Computed values

Crystal & Symmetry & System & observed & Method & Remark & Magnetic moment per atom [μB per atom] \\
\hline
RuAg2 & Fm-3m & (111) surface, 3.6 Å film & - & DFT-LDA & - & 0.64 \\
TiFeSb & - & (110)-oriented film, about 8 Å thick, with Sc for the outermost Ti & - & DFT-LDA & - & 0.03 \\
ordered Hf₀.₅Ti₀.₅Si & - & (010)-oriented film, about 10 Å thick (on the ordered crystal's own axes), with Zr for the outermost Hf & - & GGA-PBE & - & 0.09 \\
dhcp Co & - & (0001) facet, 9.9 Å film & - & DFT-LDA & - & 1.59 \\
hexagonal ZrFe₆Si₆ & #191 & - & - & TPSS & not the ground state & 0.59 \\
Mn3As2 & C2/m & - & saturation moment per atom = 0.1938 μB (magnetometry) & GGA-PBEsol & - & 1.13 \\
1T-CrTe₂ & - & 2D sheet, 4 layers & - & DFT-LDA & - & 0.79 \\
CrBr₃ & - & 2D sheet & - & GGA-PBE & - & 0.75 \\
cubic Fe₄AlGaO₈ & #216 & - & - & rSCAN & - & 1.29 \\
VO₂(B) & #12 & (100) facet, 17.2 Å film & - & r²SCAN & - & 0.33 \\
monoclinic Fe₆CoPtPd₂Ni₂ & #8 & - & - & r²SCAN & - & 1.80 \\
CoSnO3 & R-3 & - & - & PBE+rVV10L & - & 0.60 \\
monoclinic CoFe & #11 & - & CoFe (CsCl type (B2), Pm-3m): saturation moment per atom = 2.35 μB (atomically ordered) & WC & - & 2.14 \\
MnPtSb & - & (110)-oriented film, about 11 Å thick, with Re for the outermost Mn & - & GGA-PBE & - & 1.06 \\
Fe2PtNi & Pmmm & (110) surface, 4.2 Å film & - & GGA-PBE & - & 1.81 \\
CuNi2I6 & C2/m & - & - & PBE+D3(BJ) & not the ground state & 0.39 \\
1T-Li₂MnO₂ & - & (0001) facet, 20.9 Å film & - & PW91 & - & 1.00 \\
tetragonal Fe₂B & #140 & (101) facet, 6.4 Å film & - & GGA-PBEsol & - & 1.33 \\
YHoN2 & P4/mmm & - & - & GGA-PBE & - & 1.01 \\
R-MnO₂ & - & (100) facet, 4.5 Å film & - & DFT-LDA & not the ground state & 1.00 \\
monoclinic CoNiBr₄ & #12 & 2D sheet, 1 layer & - & rev-vdW-DF2 & - & 0.81 \\
gamma′-Ni₃Ga & - & (111) facet, 4.1 Å film & - & WC & - & 0.29 \\
B2 FeRh & #221 & (110) facet, 4.2 Å film & - & GGA-PBEsol & - & 2.14 \\
MnFeNi & I4mm & - & - & r2SCAN+rVV10 & not the ground state & 2.23 \\
rhombohedral Sm & #166 & - & - & GGA-PBE & - & 6.59 \\
ilmenite-type MnNiO3 & R-3 & - & saturation moment per atom = 0.152 μB (0 K) & GGA-PBEsol & not the ground state; doubtful & 1.00 \\
orthorhombic Ni₃Fe & #59 & (100) facet, 8.0 Å film & - & PW91 & - & 1.17 \\
monoclinic Ag₂CeYSe₄ & #12 & - & - & GGA-PBEsol & - & 0.12 \\
TiSi & - & (001) film, about 10 Å thick, with Cu for the outermost Si & - & GGA-PBEsol & - & 0.15 \\
monoclinic Mn₂CoZnF₈ & #10 & - & - & PBE+U & - & 1.08 \\
cubic CuRh₂O₄ & #227 & - & - & GGA-PBEsol & - & 0.11 \\
orthorhombic NbMn & #65 & - & - & DFT-LDA & - & 0.21 \\